Computed values

| Formula | Symmetry | Case | Method | Remark | Formation energy [eV per atom] | measured |
|---|---|---|---|---|---|---|
| Ba3CdGe4Si | Cm | - | PBEsol | - | -0.45 | - |
| ReW3S4Se4 | R3m | - | PBE+D3(BJ) | - | -0.63 | - |
| Ta2V3Si | P63/mmc | - | PBEsol | - | -0.37 | - |
| ordered GaAlSi0.75Ge0.25O5 | P1 | - | PBEsol | doubtful: it includes the strain energy of another functional's geometry | -2.46 | - |
| FeB-type YPt | Pnma | - | revPBE | doubtful: it includes the strain energy of another functional's geometry | -1.22 | formation enthalpy = -208 kJ/mol, or -1.078 eV/atom (powder, direct synthesis calorimetry at 1473 K) |
| MnFe4B2Si | I4/mcm | - | PET-OMat-S (machine-learned potential) | - | -0.38 | - |
| C2Si | P3m1 | - | PW91 | doubtful: it includes the strain energy of another functional's geometry | 0.24 | - |
| MgSn3O4 | - | 2D slab | MACE-MPA-0 (machine-learned potential) | - | -1.60 | - |
| InAl2AsSb2 | Cm | - | PBE+D4 | doubtful: it includes the strain energy of another functional's geometry | -0.13 | - |
| ScSbSe2Te | R3m | - | PET-OMat-S+D3(BJ) (machine-learned potential) | - | -0.84 | - |
| CoNiCu | Imm2 | - | PBEsol | doubtful: it includes the strain energy of another functional's geometry | 0.10 | - |
| 1T-TiSe2 | P-3m1 | - | PET-OMAD-S (machine-learned potential) | doubtful: it includes the strain energy of another functional's geometry | -1.14 | - |
| tetradymite-type Sb2SeTe2 | - | 2D slab, 1-layer | MACE-MPA-0+D3(BJ) (machine-learned potential) | - | -0.13 | - |
| AlCu | P4/mmm | - | LDA | doubtful: it includes the strain energy of another functional's geometry | -0.16 | AlCu (C2/m): formation enthalpy = -9.5 kcal/mol, or -0.206 eV/atom (298 K) |
| Ag2CdSn | P21/m | - | PET-MAD-S 1.6 (machine-learned potential) | - | 0.03 | - |
| La3In | Fm-3m | - | RPBE | - | -0.14 | - |
| 3R-LaCuO2 | - | - | r2SCAN+D4 | - | -2.51 | - |
| TiPdSi2 | P21/m | - | r2SCAN+rVV10 | doubtful: it includes the strain energy of another functional's geometry | -0.50 | - |
| VCoAg | Imm2 | - | PBE | doubtful | 0.19 | - |
| HfVSe4 | P2/m | 2D slab, 1-layer | PBE+D3(BJ) | - | -0.84 | - |
| ordered Al0.75Ga0.25P0.75As0.25 | Amm2 | - | PBE | - | -0.54 | - |
| ordered In0.75Ga0.25Sb | Amm2 | - | PBE+D3(BJ) | - | -0.05 | - |
| Ba4TiFeTa2O12 | I4/mmm | - | PBEsol | - | -2.96 | - |
| ordered K1.5Na0.5TeO4 | P-3m1 | - | LDA | doubtful: it includes the strain energy of another functional's geometry | -1.64 | - |